Within PET-OMat-S (machine-learned potential), epsilon-FeSi-type NiSi (-1% uniaxial strain along [001]) is found to have a volume per atom of 11.4 Å^3/atom. As measured, unstrained NiSi (Pnma) has a volume of 12.09 Å³/atom (diffraction).
ordered Sn0.125Si0.875 [Pm] (-1% biaxial strain in the (001) plane) was studied in DFT (PBEsol), where its E_strain equals 2.546 meV/atom and its average in-plane normal stress (+ tensile, − compressive) equals -1.910 GPa.
Within PET-OMat-S (machine-learned potential), RuIrNi [I4mm] (remark: without LO-TO splitting) is found to have a highest-frequency Γ mode without LO–TO splitting of 251 1/cm.
TiMo2NbS8 [P3m1] (-1% biaxial strain in the (0001) plane) was studied in PBE+D3(BJ), where its εzz (z normal to the (0001) plane) equals 0.318 %.
ZnSnS2 [P4mm] was studied in DFT-LDA, where its D(E) averaged from about 0.2 eV below to about 0.2 eV above EF equals 0.196 states/eV per atom and its average electron speed at the Fermi level equals 4.326 10⁵ m/s.
Within MACE-MPA-0 (machine-learned potential), ordered Sn0.5Ge0.25Si0.25O2 [Cmmm] is found to have a formation energy per atom of -1.97 eV per atom.
PtGe [F-43m] was studied in revTPSS, where its D(E) averaged from about 0.2 eV below to about 0.2 eV above EF equals 0.420 states/eV per atom, its average electron speed at the Fermi level equals 9.611 10⁵ m/s, its elastic modulus C11 equals 109.6 GPa, its elastic modulus C12 equals 116.8 GPa and its elastic modulus C44 equals -10.02 GPa.
GeS [R3m] (-3% biaxial strain in the (0001) plane) was studied in rev-vdW-DF2, where its lowest q = 0 optical phonon frequency ν_opt (minus sign if imaginary) equals 161.7 1/cm.
Within PET-OMat-S (machine-learned potential), GaAl6As5Sb2 [R3m] (+1.6% biaxial strain in the (0001) plane, other dimensions held) is found to have an E_strain of 5.499 meV/atom and an average in-plane normal stress (+ tensile, − compressive) of 2.108 GPa.
Within DFT (PBE), honeycomb Na2IrO3 is found to have a shortest Na nearest-neighbour distance of 2.288 Å and a maximum first-shell Na–neighbour separation r_max of 2.531 Å.
Within DFT (PBEsol), Al7As6Sb [I-4m2] is found to have an electron effective mass of 0.34 m0.
Within PET-OMAD-S (machine-learned potential), ScNbB4 [P6/mmm] is found to have a shear modulus (VRH average) of 203.3 GPa, an isotropic Young's modulus in the Voigt–Reuss–Hill (VRH) scheme of 463.7 GPa, an elastic modulus C11 of 531.2 GPa, an elastic modulus C12 of 58.85 GPa, an elastic modulus C13 of 110.0 GPa and an elastic modulus C33 of 337.8 GPa.
CuAu-I ordered In0.5Ga0.5As [P-4m2] was studied in PBEsol+SOC, where its volume per atom equals 25.3 Å^3/atom.
TlAlF4 [P4/mmm] was studied in DFT (PBEsol), where its calculated band gap Eg equals 4.15 eV.
Within r2SCAN meta-GGA, ordered Sn0.1Si0.4Ge0.5 [I-4m2] is found to have a lowest q = 0 optical phonon frequency ν_opt (minus sign if imaginary) of 56.95 1/cm.
LiGaSiO4 [C2/m] was studied in r2SCAN meta-GGA, where its directionally averaged hole effective mass (harmonic mean) equals 1.686 m0.
Within PET-OMat-S (machine-learned potential), Mn5B2Si [I4/mcm] is found to have a volume per atom of 9.9 Å^3/atom.
AlCo2 [Fd-3m] was studied in MACE-MPA-0 (machine-learned potential), where its volume per atom equals 12.0 Å^3/atom.
ordered PdTeSe0.5S0.5 [P3m1] (P3m1 order with 38% unlike pairs) was studied in r2SCAN meta-GGA (remark: doubtful: it includes the strain energy of another functional's geometry), where its E_rel (reference: P3m1 ordering, 50% unlike pairs) equals 13.39 meV/atom.
Ni3Al4 [C2/m] was studied in PBE+rVV10L, where its calculated band gap Eg equals 0.00 eV.
Within MACE-MPA-0 (machine-learned potential), Ta2Mo2Ge3Si5 [Amm2] is found to have a volume per atom of 14.6 Å^3/atom.
Within rev-vdW-DF2, CdI2-type FeCl2 (-2% biaxial strain in the (0001) plane) is found to have a volume per atom of 19.7 Å^3/atom. When unstrained FeCl2 (R-3m) is measured, the volume is 21.91 Å³/atom (diffraction).
Within DFT (PBEsol), Li2GeMoS6 [R3] is found to have a volume per atom of 18.7 Å^3/atom.
Ge2Sb2Te5 [P1] (P1 order with 56% unlike pairs) was studied in DFT (PBE), where its formation energy per atom equals -0.08 eV per atom. In experiments on Ge2Sb2Te5 (layered tetradymite-like, P-3m1), the formation enthalpy is -96.16 kJ/mol (298 K, silver-saturated, extrapolated from 455-505 K, EMF of galvanic cells).
Within DFT (PBE), ZrMoN2 [P-6m2] (+3% biaxial strain in the (0001) plane) is found to have a volume per atom of 11.8 Å^3/atom.
Within rVV10, MoSTe [P3m1] (-1% biaxial strain in the (0001) plane) is found to have a volume per atom of 21.9 Å^3/atom.
Within PBE+D3(BJ), WMoS3Se [P3m1] is found to have an a-axis lattice constant of 3.182 Å, a unit-cell edge length c of 24.51 Å, a mass density of 7.028 g cm⁻³, a mean nearest-neighbour distance of 2.426 Å, a shortest W nearest-neighbour distance of 2.405 Å and a maximum first-shell W–neighbour separation r_max of 2.527 Å.
Ag [Fm-3m] was studied in r2SCAN meta-GGA, where its volume per atom equals 17.3 Å^3/atom. In experiments on Ag (Fm-3m), the volume is 16.87 Å³/atom (diffraction).
Zr3Al3C5 [P63/mmc] was studied in DFT (PBE), where its volume per atom equals 12.3 Å^3/atom.
MgSiSb2 [P3m1] was studied in AM05 (remark: without LO-TO splitting), where its highest-frequency Γ mode without LO–TO splitting equals 352 1/cm.
NaLaAu4O8 [I-4] was studied in MACE-MPA-0+D3(BJ) (machine-learned potential), where its lowest q = 0 optical phonon frequency ν_opt (minus sign if imaginary) equals 92.02 1/cm.
cubic Mg2Ge was studied in GW (G0W0@PBE), where its calculated min. direct gap equals 1.760 eV. In the lab, Mg2Ge (Fm-3m) shows a smallest direct gap of 1.64 eV.